r²SCAN+D3(BJ) gives Ta2MoS4Se2 (space group P3m1) an a of 3.315 angstrom, a c-axis length of 19.23 angstrom, a ρ of 6.749 g/cm^3 and a nearest-neighbor distance averaged over all atoms of 2.486 angstrom. DFT (r2SCAN) gives TiW2Mo4Al (space group R3m) (under uniaxial strain of +1% in the [0001] direction) an a of 4.450 angstrom, a c-axis length of 43.83 angstrom, a ρ of 10.95 g/cm^3, a nearest-neighbor distance averaged over all atoms of 2.705 angstrom, a minimum first-shell distance around Mo of 2.678 angstrom and a maximum first-shell Mo–neighbour separation r_max of 3.193 angstrom. hybrid DFT (HSE06) predicts that Ba3Mg2Cu2As4 (space group P-3m1) has an a of 4.421 angstrom, a c-axis length of 16.87 angstrom, a ρ of 5.161 g/cm^3, a nearest-neighbor distance averaged over all atoms of 2.817 angstrom, a minimum first-shell distance around Mg of 2.678 angstrom and a maximum first-shell Mg–neighbour separation r_max of 2.711 angstrom. DFT (PBEsol) gives TlRbLi2TeSe (space group Pm) an a of 7.664 angstrom, a lattice parameter b of 4.619 angstrom, a c-axis length of 18.52 angstrom, a ρ of 5.170 g/cm^3, a nearest-neighbor distance averaged over all atoms of 2.874 angstrom and an interaxial angle β in the conventional cell of 90.55 °. DFT (r2SCAN) gives Mg3Ni2PdGa3 (space group P-6) (+2% uniaxial strain along [11-20]) an a of 7.186 angstrom, a c-axis length of 2.989 angstrom, a ρ of 6.207 g/cm^3, a nearest-neighbor distance averaged over all atoms of 2.586 angstrom, a minimum first-shell distance around Ga of 2.506 angstrom and a maximum first-shell Ga–neighbour separation r_max of 2.996 angstrom. DFT (r2SCAN) predicts that CsMnOsO6 (space group P312) has an a of 5.094 angstrom, a c-axis length of 6.653 angstrom, a ρ of 5.264 g/cm^3 and a nearest-neighbor distance averaged over all atoms of 2.017 angstrom. rev-vdW-DF2 predicts that Sr2NiO2Br2 (space group I4/mmm) (antiferromagnetic order between adjacent (001) planes) has an a of 3.907 angstrom, a c-axis length of 17.95 angstrom, a ρ of 5.160 g/cm^3 and a nearest-neighbor distance averaged over all atoms of 2.474 angstrom. DFT (r2SCAN) gives an atomically thin sheet of MoSeTe an a of 3.439 angstrom, a nearest-neighbor distance averaged over all atoms of 2.605 angstrom and a height difference Δz between the highest and lowest atoms of 3.450 angstrom. DFT (PBEsol) predicts that Zn2Sn2BiAsSb2 (space group P1) (under uniaxial strain of -1.2% in the [001] direction) has an a of 6.198 angstrom, a lattice parameter b of 6.247 angstrom, a c-axis length of 7.541 angstrom, a ρ of 6.200 g/cm^3, a nearest-neighbor distance averaged over all atoms of 2.573 angstrom and a minimum first-shell distance around Sn of 2.655 angstrom. DFT (r2SCAN) gives MnTiO3 (manganese titanate) (space group Pnma) (remark: not the ground state) an a of 5.338 angstrom, a lattice parameter b of 7.490 angstrom, a c-axis length of 5.148 angstrom, a ρ of 4.866 g/cm^3 and a nearest-neighbor distance averaged over all atoms of 1.993 angstrom. As measured, MnTiO3 (pyrophanite, R-3) has a density of 4.54 g/cm³ (specific gravity of mineral). r²SCAN+rVV10 predicts that C12H4I4Se2S4 (space group P-1) (at 8 GPa) has an a of 6.604 angstrom, a lattice parameter b of 7.777 angstrom, a c-axis length of 8.273 angstrom, a ρ of 4.295 g/cm^3, a nearest-neighbor distance averaged over all atoms of 1.483 angstrom and a minimum first-shell distance around S of 1.699 angstrom. DFT (PBEsol) gives Ti2CoAl5 (space group P4/mmm) (at 4.5 GPa) an a of 5.449 angstrom, a c-axis length of 3.784 angstrom, a ρ of 4.279 g/cm^3, a nearest-neighbor distance averaged over all atoms of 2.641 angstrom, a minimum first-shell distance around Al of 2.592 angstrom and a maximum first-shell Al–neighbour separation r_max of 2.857 angstrom. hybrid DFT (HSE06) predicts that Tl2TiFCl4 (space group P4/mmm) has an a of 7.584 angstrom, a c-axis length of 3.966 angstrom, a ρ of 4.495 g/cm^3 and a nearest-neighbor distance averaged over all atoms of 2.546 angstrom. hybrid DFT (HSE06) gives MgInAlSe4 (space group I-4) an a of 5.941 angstrom, a c-axis length of 10.93 angstrom, a ρ of 4.152 g/cm^3 and a nearest-neighbor distance averaged over all atoms of 2.450 angstrom. DFT (r2SCAN) gives FeIr4Al3 (space group P4/mmm) an a of 4.245 angstrom, a c-axis length of 5.979 angstrom, a ρ of 13.96 g/cm^3 and a nearest-neighbor distance averaged over all atoms of 2.594 angstrom. hybrid DFT (HSE06) gives K4ThO4 (space group C2/m) an a of 12.92 angstrom, a lattice parameter b of 3.751 angstrom, a c-axis length of 9.106 angstrom, a ρ of 3.965 g/cm^3, a nearest-neighbor distance averaged over all atoms of 2.461 angstrom and an interaxial angle β in the conventional cell of 120.8 °. DFT (PBEsol) gives Y3Ni2MnAl3 (space group P-62m) (biaxially strained by -1.5% in the (0001) plane) an a of 6.814 angstrom, a c-axis length of 3.996 angstrom, a ρ of 5.375 g/cm^3, a nearest-neighbor distance averaged over all atoms of 2.690 angstrom, a minimum first-shell distance around Mn of 2.592 angstrom and a maximum first-shell Mn–neighbour separation r_max of 2.859 angstrom. DFT (r2SCAN) gives Cd2Sn3O8 (space group C2/m) an a of 10.94 angstrom, a lattice parameter b of 6.327 angstrom, a c-axis length of 5.388 angstrom, a ρ of 6.619 g/cm^3, a nearest-neighbor distance averaged over all atoms of 2.087 angstrom and an interaxial angle β in the conventional cell of 107.5 °. r²SCAN+D3(BJ) gives AsSe (space group P21/c) (-1% uniaxial strain along [010]) an a of 6.756 angstrom, a lattice parameter b of 13.71 angstrom, a c-axis length of 10.05 angstrom, a ρ of 4.792 g/cm^3, a nearest-neighbor distance averaged over all atoms of 2.385 angstrom and a minimum first-shell distance around As of 2.380 angstrom. In experiments on AsSe (P21/c), a = 6.73 Å (single crystal, single-crystal X-ray diffraction, on the paper's own axes). In experiments on unstrained AsSe (monoclinic, P21/c), the density is 4.811 g/cm³. DFT (r2SCAN) predicts that RbSc5Te8 (space group C2/m) has an a of 21.53 angstrom, a lattice parameter b of 4.185 angstrom, a c-axis length of 10.35 angstrom, a ρ of 4.899 g/cm^3, a nearest-neighbor distance averaged over all atoms of 2.964 angstrom and an interaxial angle β in the conventional cell of 104.5 °. Measurements on it find a = 21.306, b = 4.139, c = 10.22 Å (on the paper's own axes). DFT (r2SCAN) predicts that In3GaAs4 (space group I4/mmm) (at 1 GPa) has an a of 5.592 angstrom, a c-axis length of 11.15 angstrom, a ρ of 6.802 g/cm^3, a nearest-neighbor distance averaged over all atoms of 2.733 angstrom, a minimum first-shell distance around Ga of 2.640 angstrom and a maximum first-shell Ga–neighbour separation r_max of 2.796 angstrom. DFT (r2SCAN) gives Cd3ZnS4 (space group R-3m) an a of 3.785 angstrom, a c-axis length of 37.33 angstrom, a ρ of 5.711 g/cm^3, a nearest-neighbor distance averaged over all atoms of 2.663 angstrom, a minimum first-shell distance around Zn of 2.586 angstrom and a maximum first-shell Zn–neighbour separation r_max of 2.586 angstrom. DFT (r2SCAN) gives inverse perovskite Sr3GeO (space group Pnma) (under 6 GPa pressure) an a of 6.909 angstrom, a lattice parameter b of 9.796 angstrom, a c-axis length of 6.939 angstrom, a ρ of 4.971 g/cm^3, a nearest-neighbor distance averaged over all atoms of 2.601 angstrom and a minimum first-shell distance around Ge of 3.095 angstrom. Experiment gives Sr3GeO (Pnma) a = 7.15, b = 10.1, c = 7.13 Å (X-ray diffraction, on the paper's own axes). r²SCAN+rVV10 gives ScGeSbSe4 (space group R3m) (biaxially strained by +1.6% in the (0001) plane) an a of 3.963 angstrom, a c-axis length of 39.29 angstrom, a ρ of 5.175 g/cm^3, a nearest-neighbor distance averaged over all atoms of 2.702 angstrom, a minimum first-shell distance around Sb of 2.753 angstrom and a maximum first-shell Sb–neighbour separation r_max of 3.083 angstrom.